DFT results

formula; symmetry; case; theory; remark; result; measured
(11-20) CsCd₄P₃ surface; R-3m, No. 166; d_slab = 10.9 Å; PW91; -; electron affinity χ 3.74 eV; -
MgAg; R-3m, No. 166; -; EAM (force field); doubtful: it relaxed to a cell whose proportions differ from the given one's by over 8%; "G_Hill 19.47 GPa; E_VRH 53.06 GPa; elastic stiffness coefficient c11 104.5 GPa; elastic stiffness coefficient c12 53.15 GPa; elastic stiffness coefficient c13 39.50 GPa; elastic stiffness coefficient c33 106.6 GPa"; -
SnSi₃C₂Ge₂; Pmm2, No. 25; B_C center (next to 4 Si), 1 in every 8 substituted; DFT (PBEsol); -; "lattice parameter a 3.210 Å; cell parameter along the b axis 3.747 Å; c lattice constant 10.96 Å; average distance from the impurity site to the 4 nearest atoms 2.038 Å; ΔV_atom/V_atom 1.202 %"; -
copper iron selenide (CuFeSe₂); P3m1, No. 156; (11-20) facet, d_slab = 5.9 Å; DFT (PBE); -; specific surface energy 0.13 J m⁻²; -
ZnSiN2; R3m; (11-20) surface, 6.1 Å film; DFT (PBEsol); -; VBM depth below vacuum 5.70 eV; -
zinc-blende ZnSe; F-43m; (110) surface, 8.1 Å film; DFT (PBE); -; electron affinity χ 3.89 eV; electron affinity = 4.12 eV ((110) face, photoemission ionisation energy minus band gap)
(11-20) 3R-calcium disilicide surface; -; d_slab = 3.8 Å; r2SCAN meta-GGA; -; specific surface energy 0.98 J m⁻²; -
In₂SeS; P6₃mc, No. 186; nanosheet, 3-layer; DFT-LDA; -; calculated band gap Eg 0.74 eV; -
(010) TiNiGe₂ surface; Pmn2₁, No. 31; d_slab = 11.8 Å; r2SCAN meta-GGA; -; WF 4.05 eV; -
(100) Sc₅InN₆ surface; C2/m, No. 12; d_slab = 9.6 Å; DFT (PBEsol); -; calculated lowest direct bandgap 0.681 eV; -
GeSi₅N₈; Pm, No. 6; C_N center (site 2 of 8), x_C = 6.25%; PBE0@PBE; -; "calculated energy gap between occupied and unoccupied states 2.453 eV; total magnetization of the cell 1 μB; max. atomic spin moment ms 0.227 μB"; -
scandium phosphate (ScPO₄); I-4, No. 82; (100) facet, d_slab = 11.4 Å; MACE-MPA-0 (machine-learned potential); -; specific surface energy 0.86 J m⁻²; -
Ru2Co5Ge2Si2; P3m1; Al substituting for Co (next to 3 Co, 4 Ge, 3 Ru and 1 Si), 6.67% Al; DFT (PBEsol); -; "density of states N(E) averaged over approximately EF ± 0.4 eV 0.931 states/eV per atom; DOS spin polarization near EF -23.03 %; total magnetization of the cell 7.882 μB; max. atomic spin moment ms 1.317 μB"; -
Mo₄SSe₃Te₄; P3m1, No. 156; As_Te center (site 4 of 4), 1 in every 12 substituted; MACE-MPA-0 (machine-learned potential); doubtful: it includes the strain energy of another functional's geometry; substitutional energy 0.47 eV; -
(11-20) MgCd₂PAs surface; P3m1, No. 156; d_slab = 4.2 Å; DFT-LDA; -; electron affinity χ 4.18 eV; -
Al₅P₂As₃; I-4m2, No. 119; -; DFT (PBEsol); -; "directionally averaged hole effective mass (harmonic mean) 0.296 m0; G_Hill 41.78 GPa; E_VRH 106.3 GPa; elastic stiffness coefficient c11 142.3 GPa; elastic stiffness coefficient c12 32.97 GPa"; -
(100) CeNi₂SiGe surface; I4mm, No. 107; d_slab = 6.1 Å; DFT (PBE); -; WF 3.83 eV; -
InGaAl4N6; Pm; -; mBJ; -; calculated band gap Eg 2.95 eV; -
titanium digermanide (TiGe₂); -; thin film exposing the (010) face, ≈11-Å-thick layer; r2SCAN meta-GGA; -; WF 4.67 eV; -
Cd3SeTe2; Imm2; (010) surface, 20.2 Å film; LAK; -; electron affinity χ 4.10 eV; -
(111) fcc copper surface; -; d_slab = 10.3 Å; DFT (PBEsol); -; "average nearest-neighbour interatomic distance 2.507 Å; separation of the film's two opposite outermost atomic planes 8.175 Å; minimum distance between any two atoms 2.506 Å"; -
TaWN₂; Pmn2₁, No. 31; -; DFT (PBE); -; density of states N(E) averaged over approximately EF ± 0.2 eV 0.500 states/eV per atom; -
Mg4GeSiO8; P3m1; neutral Si interstitial, 28-atom cell, from the pure elements; DFT (PBEsol); -; E_f 3.23 eV; -
2H-tungsten ditelluride; -; nanosheet, 4-layer; DFT (PBE); -; VBM depth below vacuum 4.61 eV; -